DFT results

- Pb3SnTe4 in P4/mmm, no. 123, (110) surface: r2SCAN+rVV10 γ_surf 0.3 J m⁻²
- TiCoBi in F-43m, no. 216: PBEsol net magnetic moment μ 0.0 μ_B/atom
- Mn5SiB2 in I4/mcm, no. 140, (102) surface: r2SCAN vacuum work function 4.4 eV
- KZnAs in P63/mmc, no. 194: r2SCAN+rVV10 ρ 3.86 g/cc, ΔE vs. competing phases -100 meV atom⁻¹, E_coh 2.48 eV/atom
- KBa4B3N6 in Im-3m, no. 229: AFQMC on cohesion (against r2SCAN) change in cohesive energy on going from DFT to auxiliary-field QMC -0.08 eV/atom
- TbZn in Pm-3m, no. 221: PBEsol volume per atom 22 Å³ per atom; vs observed: volume = 22.58 Å³/atom (diffraction)
- Mg2GeSiN4 in Pc, no. 7: r2SCAN+rVV10 shear modulus μ 101 GPa, Young's modulus E 255 GPa
- Zn3Al2Te6 in R3: r2SCAN ρ 5.04 g/cc, ΔE vs. competing phases 18 meV atom⁻¹, E_coh 2.85 eV/atom